Calculated properties

At the GGA-PBEsol level, SrOs2O6 [P63/mcm] (remark: without LO-TO splitting) shows an ω_max(Γ) of 655 cm⁻¹. At the SCAN level, PtSSe [P6_3mc, no. 186] (same cell size and shape as HfSSe) shows an electron effective mass of 0.34 m_0. According to r2SCAN+D3(BJ), C4H4N8 [P2_1/c, no. 14] (at p = 4 GPa) has a longest N–X distance (X = first-shell neighbor) of 1.366 angstrom and a volume change of -15.06 %. According to EAM (force field), CoFe4Pt3 [P4/mmm, no. 123] (remark: without LO-TO splitting) has an ω_max(Γ) of 294 cm⁻¹. According to WC, In2Pt [I4/mcm] (on the lattice of In2Cu) has an electronic DOS in a window of about ±0.4 eV centered on the Fermi energy of 0.363 states/eV per atom. At the GGA-PBEsol level, Co5Fe7Pt2 [P4/mmm, no. 123] (at p = 3 GPa) shows an electronic DOS in a window of about ±0.4 eV centered on the Fermi energy of 0.847 states/eV per atom, a spin polarization around the Fermi energy of -51.61 % and a largest local spin magnetic moment μ_spin of 2.748 μB. At the PET-OMat-S (machine-learned potential) level, 4H-silver shows a volume per atom of 18 Å³ per atom. Experiment gives it a volume of 18.04 Å³/atom (diffraction). At the GGA-PBEsol level, Fe2MnTi3 [P4/mmm, no. 123] shows a bulk modulus B0 of 205 GPa. At the r²SCAN level, Cr2Hf3Si4Ti [Amm2, no. 38] (+2% axial strain in the [100] direction) shows an electronic DOS in a window of about ±0.2 eV centered on the Fermi energy of 0.496 states/eV per atom, an energy relative to the unstrained structure of 3.793 meV per atom and a uniaxial normal stress (compression negative) of 3.952 GPa. According to rVV10, C9H4Cl3IO [P-1, no. 2] (at p = 6 GPa) has a directionally averaged hole effective mass (harmonic mean) of 2.050 m_0. According to HSE, Ca3YPt4 [I4/mmm] has an electronic DOS in a window of about ±0.2 eV centered on the Fermi energy of 0.270 states/eV per atom, a G_VRH of 33.48 GPa, a Young's modulus (Voigt–Reuss–Hill average) of 87.88 GPa, an elastic constant C11 of 125.7 GPa, an elastic constant C12 of 53.27 GPa and an elastic constant C13 of 58.31 GPa. At the HSE level, Hf3O8Zr [Pm, no. 6] shows a volume per atom of 10 Å³ per atom.